First-principles data

According to HSE06 hybrid DFT, SnCl₂F (space group I4/mmm) (pressurized to 4 GPa) has a mean electron effective mass of 0.27 m_e.
Measurements on Ne (solid, Fm-3m) find an electron mass of 0.5 m_e (from Wannier series of methyl iodide impurity, impurity absorption spectra). At the GLLB-SC level, neon (Ne) (space group Im3̄m) shows a mean electron effective mass of 0.82 m_e.
According to MACE-MPA-0 (machine-learned potential), Hf5Te6Se2 (space group C2/m) has a volume of 28.3 Å³/atom.
According to BEEF-vdW, CuSnSb₂ (copper tin antimonide) (space group I4̄2d) (pressurized to 3 GPa) has a theoretical band gap of 0.00 eV.
According to r2SCAN meta-GGA, EuZnSbF (space group P4/nmm) (+2.25% shear strain between [001] and [100]) has a density of states within about 0.2 eV of the Fermi level of 2.030 states/eV per atom, a spin polarisation near the Fermi level of 98.95 % and a largest spin moment on one atom of 6.551 μB.
At the SevenNet-0 (machine-learned potential) level, MnAlGe (space group I4mm) shows a formation energy of -0.20 eV/atom.
According to DFT (PBEsol), the Li-Ti-Ir-Sn compound LiTiIrSn (space group F4̄3m) has a lowest optical phonon at the zone centre (negative if imaginary) of 172.5 cm⁻¹, a mean electronic relative permittivity of 19.56, a long-wavelength refractive index (mean over directions) of 4.422 and a birefringence (extraordinary less ordinary index) of 0.000.
When MgTe (F-43m) is measured, the band gap is 3.6 eV. At the M06 level, magnesium telluride (MgTe) (space group Fm3̄m) shows a theoretical smallest direct gap of 3.622 eV.
According to r2SCAN meta-GGA, Ba₄CuAgAu₂O₈ (space group I4/mmm) has a formation energy of -1.71 eV/atom.
According to DFT (PBEsol), Mn₇Al₂O₆ (manganese aluminum oxide) (space group C2/m) has a net magnetic moment of 1.45 μB/atom.
According to HSE06 hybrid DFT, MnMoS₄Cl (space group P4/nmm) has a largest spin moment on one atom of 3.950 μB.
According to r2SCAN meta-GGA, In₃GaAs₃P (space group Cm) has a median energy of the optical transitions of 3.836 eV.
At the r2SCAN meta-GGA level, MnN (space group I4/mmm) (+1% biaxial strain in the (001) plane) shows a net magnetic moment of 0.00 μB/atom.
In experiments on unstrained TiNiSi (Pnma), the volume is 13.19 Å³/atom (diffraction). According to CHGNet 0.3.0 (machine-learned potential), orthorhombic TiNiSi (space group Pnma) (-1% uniaxial strain along [100]) has a volume of 13.2 Å³/atom.
At the OFR2 level, the Er-Pt compound ErPt₃ (space group Pm3̄m) shows a mean Fermi velocity of 3.920 10⁵ m/s, a spin polarisation near the Fermi level of -9.38 % and a largest spin moment on one atom of 2.828 μB.
According to HSE06 hybrid DFT, AgFe₂SbTe₄ (space group Aem2) (biaxial ε∥ = +1.2%, (001) plane) (remark: doubtful) has a theoretical smallest direct gap of 0.428 eV.
Measurements on unstrained FeS (troilite) find a bulk modulus of 82 GPa (single crystal, isothermal, diamond-anvil XRD). At the DFT (PBEsol) level, ferrous sulfide (FeS) (space group P6̄m2) (using the TiS cell parameters) shows a bulk modulus of 63 GPa.
According to vdW-DF-C09, ordered Cs₀.₅K₁.₅S (space group I4̄2d) has a theoretical band gap of 2.05 eV.
In the lab, GaAs0.5Sb0.5 (alloy, F-43m) shows a band gap of 0.81 eV. According to HISS, ordered GaAs₀.₅Sb₀.₅ (space group P3m1) has a theoretical smallest direct gap of 0.315 eV.
At the DFT (PBEsol) level, the Cr-Sn compound Cr₃Sn (space group Pm3̄n) shows a volume of 13.3 Å³/atom.
According to QSGW, GaAlPAs (space group Pmm2) (+0.75% biaxial strain in the (100) plane) has a theoretical smallest direct gap of 2.284 eV.
At the WC level, Y₂Ni₄AlSi₃ (yttrium nickel aluminum silicide) (space group P4̄m2) shows a density of states within about 0.2 eV of the Fermi level of 0.543 states/eV per atom.
At the GW (G0W0@r²SCAN) level, HfZr₂TiO₈ (hafnium zirconium titanium oxide) (space group C222) (biaxial ε∥ = +3%, (010) plane) shows a theoretical band gap of 4.53 eV.
According to MACE-MPA-0 (machine-learned potential), Ba₂BiAsO₂Te₃ (space group Cm) has a volume of 30.5 Å³/atom.